Sr5Al9 (R-3m); r²SCAN; average volume per atom: 25.2 Å3/atom; vs expt.: volume 25.47 Å³/atom (diffraction)
Zr2TaGe2 (P4/mbm); GGA-PBEsol; average volume per atom: 17.9 Å3/atom